First-principles data

| Formula | Space group | Theory | Computed VBM–CBM gap [eV] | experiment |
|---|---|---|---|---|
| triclinic NaSrPaZrO6 | P-1 | HSE | 5.3 | - |
| tetragonal Sr23CdSi8O40 | P4 | HSE | 5.0 | - |
| monoclinic Li3Ga3SiTe4Se4 | P2 | HSE | 2.7 | - |
| monoclinic Cd2Al2Te5 | C2 | HSE06+D3 | 2.4 | - |
| hexagonal NaTlF4 | P63mc | HSE | 4.4 | - |
| triclinic Ca7La16BeSn8O48 | P1 | HSE | 5.5 | - |
| Li2Tl2GeS4 | C222 | DD-RSH-CAM with spin-orbit coupling | 3.4 | - |
| Al7IrW12O48 | P1 | HSE | 2.2 | - |
| tetragonal Pd2FeAl | I4/mmm | r²SCAN | 0.0 | - |
| rhombohedral Sr4Th3Sn2As8 | R-3m | HSE | 0.1 | - |
| tetragonal Sr4As2Se | I-42d | HSE | 2.1 | - |
| hexagonal WCS | P63mc | HSE | 0.8 | - |
| CoSiN2 | I-42d | HSE | 3.1 | - |
| monoclinic Sr24Si7O36(SeO4) | P2 | HSE | 3.9 | - |
| trigonal La2O2(CN2) | P-3m1 | DD-r2SCANH with spin-orbit coupling | 5.9 | - |
| NaBa4Sb3 | Pnma | HSE | 0.9 | - |
| MgInAlS4 | P4122 | HSE | 2.8 | - |
| rhombohedral ThZnAsN | R-3m | HSE | 1.4 | - |
| CdCl2 | R-3m | an optimally tuned hybrid with spin-orbit coupling | 6.5 | band gap = 6.4 eV (single crystal, near-normal-incidence reflectance) |
| orthorhombic La2IrO6 | P212121 | r²SCAN | 1.0 | - |
| orthorhombic LiBiCuSbS4 | Pmn21 | HSE | 1.9 | - |
| tetragonal AlAsS4 | P-42c | HSE | 3.3 | - |
| CaYGaO4 | Pnma | HSE | 5.7 | - |
| Rb2GeCl4 | Pnma | HSE | 4.7 | - |